1. intermetallic Zr2Ta3Ir (P63/mmc): GGA-PBEsol density of electronic states g(E) within roughly 0.4 eV on either side of the Fermi level 0.758 states/eV per atom
2. Pt5Au4 (I4/mmm), (110) surface, 12.0 Å film: vdW-DF3-opt2 E_vac − EF 5.81 eV
3. intermetallic Ti4W (P21/m): r²SCAN cell volume per atom 16.8 Å³ per atom
4. intermetallic Ta5Rh4Pt (P4/mmm): GGA-PBEsol cell volume per atom 15.5 Å³ per atom
5. tricalcium silicate (P63mc), neutral Si-site vacancy (V_Si), 36-atom cell, μi = μi(pure element): GGA-PBEsol (remark: doubtful) defect formation enthalpy ΔHf 14.48 eV
6. yttrium indium selenide YInSe2 (R3m), (11-20) face, 8.1 Å slab: r2SCAN+SOC electron affinity 2.94 eV
7. cesium hafnium bromide CsHf2Br9 (P2/c), S substitutional on Br (S_Br) (site 2 of 5), 1/36 substitution: DD-PBE0 calculated largest eigenvalue gap in the neighborhood of the Fermi level 3.575 eV, calculated HOMO-LUMO energy gap ΔEHL 3.575 eV, net spin magnetisation per cell 1 Bohr magnetons, maximum site-projected spin moment 0.517 Bohr magnetons
8. HfPtSe2Te2, neutral Hf vacancy in a sheet, 36-atom cell, from the pure elements: HSE (remark: doubtful: it includes the strain energy of another functional's geometry) defect formation enthalpy ΔHf 5.99 eV
9. (100) strontium trisulfide surface (Aea2), 10.1 Å slab: HISS calculated minimum direct energy gap 2.577 eV
10. Mg3Y2Co2 (Cmmm), (100) surface, 3.7 Å film: PET-OMat-S (machine-learned potential) surface energy 1.05 J/m²
11. magnesium cadmium zinc sulfide MgCd2Zn4S7 (Cm), neutral Zn antisite on the Cd site (Zn_Cd) (site 2 of 2), 28-atom cell, μi = μi(pure element): GGA-PBEsol defect formation enthalpy ΔHf -0.33 eV
12. beta-ZrSi (Cmcm), Pb substituting for Si, 1 in 12: mBEEF (remark: doubtful: it includes the strain energy of another functional's geometry) ΔE_sub 2.31 eV
13. scandium gallium aluminum nitride Sc4GaAl2N7 (Cm), Ti substitutional on Sc (Ti_Sc) (site 3 of 4), 1/12 substitution: r²SCAN calculated largest eigenvalue gap in the neighborhood of the Fermi level 1.032 eV, calculated HOMO-LUMO energy gap ΔEHL 0.000 eV
14. cesium mercury thallium chloride CsHgTlCl6 (P312): rev-vdW-DF2 calculated minimum direct energy gap 2.071 eV
15. lanthanum nickel antimonide LaNiSb (P63/mmc), Pb substitutional on Sb (Pb_Sb), 1/8 substitution: DFT-LDA density of electronic states g(E) within roughly 0.4 eV on either side of the Fermi level 0.635 states/eV per atom
16. MoW3Se4Te4 (Pm), Br substitutional on Te (Br_Te) (site 3 of 4), with 25% bromine: DFT-LDA density of electronic states g(E) within roughly 0.4 eV on either side of the Fermi level 0.303 states/eV per atom
17. Zr6SiSb2 (P31m): r²SCAN (remark: doubtful: the average over energy may be far from the value at the Fermi level itself, and can even change the other way) density of electronic states g(E) within roughly 0.4 eV on either side of the Fermi level 0.550 states/eV per atom
18. (110) tetragonal silver indium selenide surface, 8.6 Å slab: SevenNet-0 (machine-learned potential) surface energy 0.24 J/m²
19. MgCu2-type Al2Pu, La substitutional on Pu (La_Pu), 1/16 substitution: GAM (remark: doubtful: the moment doesn't fit the electron count, so bands are partly filled on this k-mesh) net spin magnetisation per cell 5.282 Bohr magnetons, maximum site-projected spin moment 5.332 Bohr magnetons
20. intermetallic Mg3Rh2PdIn3 (P-62m), Ag substitutional on Rh (Ag_Rh), 1/6 substitution: r²SCAN density of electronic states g(E) within roughly 0.4 eV on either side of the Fermi level 0.412 states/eV per atom
21. Cu2HgSnS4 (I-42m), Se substituting for Sn, 1 in 5: rMS-RPBEl (remark: doubtful: it includes the strain energy of another functional's geometry) ΔE_sub 2.62 eV
22. WSSe (Pmma), 2D sheet, number of layers: 4: r2SCAN+D3(BJ) mean NN distance 2.443 Å, vertical height h between the lowest and highest atoms 22.60 Å, average interlayer spacing 6.410 Å
23. CaCs2Cl2I2 (I4/mmm): PBEsol+D3(BJ) formation enthalpy -2.42 eV atom⁻¹
24. copper zinc rhodium oxide CuZnRhO4 (Imma): DFT-LDA density of electronic states g(E) within roughly 0.4 eV on either side of the Fermi level 0.621 states/eV per atom
25. (11-20) ilmenite nickel titanate surface, 5.0 Å slab: GGA-PBEsol (remark: not the ground state) net spin moment 0.40 Bohr magnetons per atom
26. intermetallic SrMg4 (I4/m): r²SCAN cell volume per atom 28.1 Å³ per atom; vs measured: SrMg4 (P63/mmc): volume = 30.15 Å³/atom (diffraction)
27. wurtzite GaAs (P63mc), Sb substituting for Ga, 1 in 18: r²SCAN (remark: doubtful) net spin magnetisation per cell 0.250 Bohr magnetons, maximum site-projected spin moment 0.028 Bohr magnetons
28. GaAlIn6Se6S2 (P1): PBE0 (remark: doubtful: it includes the strain energy of another functional's geometry) enthalpy of mixing ΔH_mix from the Cm end members In3GaSe3S and In3AlSe3S -0.438 meV per atom
29. intermetallic Ag2Cu3Al2 (P3m1): DFT-LDA density of electronic states g(E) within roughly 0.4 eV on either side of the Fermi level 0.247 states/eV per atom
30. LiGaMn2O6 (R3), neutral Li vacancy, 40-atom cell: r²SCAN average outward movement of the atoms coordinating the defect site 0.044 Å, max. displacement of host atoms 0.053 Å
31. WMo7 (P4/mmm), neutral Mo-on-W antisite, 32-atom cell, W-rich: rev-vdW-DF2 (remark: doubtful: it includes the strain energy of another functional's geometry) defect formation enthalpy ΔHf 0.01 eV
32. Ti4SiN2 (Cmcm): r²SCAN a-axis lattice constant 3.149 Å, cell length b 10.13 Å, lattice parameter c 10.61 Å